How well do first-principles methods describe W17O47 (P2/m)?

Volume. Calculations give 13.34 Å³/atom with HSE06, 13.44 Å³/atom with r2SCAN, 13.56 Å³/atom with r2SCAN+U, 14.42 Å³/atom with MACE-MPA-0 (machine-learned potential), 13.46 Å³/atom with r2SCAN+U+rVV10, 13.33 Å³/atom with r2SCANh and 13.44 Å³/atom with PBEsol. Measurements give 13.41 Å³/atom (diffraction).